Computed values

- Ru3Ni (space group P4/mmm): DFT (PBEsol) B0 308 GPa
- C18H10O2 (space group P21/c, no. 14): rVV10 computed lowest direct bandgap 2.670 eV
- Ga2Al2NAs3 (space group P-4m2, no. 115): r2SCAN+D3(BJ) computed lowest direct bandgap 0.836 eV
- MnB (space group Cmcm, no. 63), biaxially strained by +0.8% in the (010) plane: HSE06 hybrid DFT N(E) within ~0.2 eV of EF 0.261 states/eV per atom, spin polarization near EF -0.22 %, largest atomic spin magnetic moment 2.663 μ_B
- YCu (space group Cmcm, no. 63): HSE06 hybrid DFT B0 65 GPa [experimental value: YCu (Pm-3m): bulk modulus 70.1 GPa (single crystal, from measured single-crystal elastic constants)]
- Co2RuAl4 (space group R3m, no. 160): r2SCAN+rVV10 formation enthalpy -0.11 eV/atom
- Zn2InSb2 (space group P-3m1): DFT-LDA (remark: doubtful: it includes the strain energy of another functional's geometry) formation enthalpy 0.04 eV/atom
- Ti5Mo4Ir (space group P4/mmm): DFT (PBEsol) volume per atom 15.1 Å^3/atom
- SrCa3Ag4 (space group P3m1): r2SCAN+rVV10 N(E) within ~0.2 eV of EF 0.557 states/eV per atom
- BaTaNO2 (space group P4/mmm, no. 123): r2SCAN meta-GGA elastic Debye temperature θD 543.1 K
- C6H2B2Cl2S4 (space group P-1, no. 2), under 2 GPa: rVV10 volume per atom 15.1 Å^3/atom
- Sr3PbO4 (space group Pm-3m, no. 221): r2SCAN meta-GGA volume per atom 17.3 Å^3/atom
- NaAgO2 (space group Pmmm): DFT (PBEsol) (remark: doubtful) static dielectric constant κ 13.7
- Ru2Al3 (space group I4/mmm, no. 139), uniaxial [100] strain of -1.5%: SevenNet-l3i5 (machine-learned potential) volume per atom 13.8 Å^3/atom
- ordered Zr2Al0.5In0.5 (space group Cm, no. 8): DFT-LDA (remark: doubtful: it includes the strain energy of another functional's geometry) energy per atom referenced to the P-6m2 atomic arrangement -4.659 meV atom⁻¹
- Pt4PdNi (space group Cmmm, no. 65): r2SCAN meta-GGA formation enthalpy -0.02 eV/atom
- Co5Pt4Ni (space group P3m1, no. 156): r2SCAN meta-GGA N(E) within ~0.2 eV of EF 0.812 states/eV per atom, spin polarization near EF -62.03 %, largest atomic spin magnetic moment 2.208 μ_B
- V2TaC2 (space group C2/c, no. 15): WC (remark: doubtful: it includes the strain energy of another functional's geometry) formation enthalpy -0.60 eV/atom
- CrCl2 (space group Cmc21): rVV10 (remark: not the ground state) net magnetic moment μ 1.33 μ_B/atom
- Ca3AlNSb2 (space group Immm, no. 71): MACE-MPA-0 (machine-learned potential) (remark: without LO-TO splitting) highest-frequency Γ mode without LO–TO splitting 515 cm-1
- Ta3Ge (space group I-4, no. 82), biaxially strained by +3% in the (001) plane: r2SCAN meta-GGA unit-cell edge length a 10.67 Å, unit-cell edge length c 5.062 Å, theoretical density 14.19 g/cm³, average nearest-neighbor distance ⟨dNN⟩ 2.638 Å, smallest first-neighbour distance of germanium 2.618 Å, longest Ge bond length in the first coordination shell 2.978 Å [experimental value: unstrained Ta3Ge (Fe3P type, I-4): a = 10.342, c = 5.153 Å (X-ray powder diffraction), density 14.83 g/cm³ (X-ray density, X-ray powder diffraction)]
- BiF3 (space group P63/mmc, no. 194), under 7.5 GPa: HSE06 hybrid DFT strong-absorption onset (α = 10 μm⁻¹) 7.018 eV, optical reflectivity at a wavelength of 589 nm 8.320 %, refractive index at 589 nm 1.811, extinction coefficient k at 589 nm 0.000, refractive index at 193 nm 2.300, extinction coefficient k at 193 nm 0.000 [experimental value: BiF3 (cubic, Fm-3m) at ambient pressure: refractive index 1.74 (at 589 nm)]
- KLiCrO4 (space group I-4), +2% biaxial strain in the (001) plane, other dimensions held: DFT (PBEsol) (remark: doubtful) electron band mass 4.54 m0
- ordered MoSe1.5Te0.5 (space group P-6m2, no. 187): HSE06+D3(BJ) computed bandgap energy 0.92 eV [experimental value: MoSe1.5Te0.5 (alloy, P63/mmc): optical gap 1.42 eV (1 layer, photoluminescence peak)]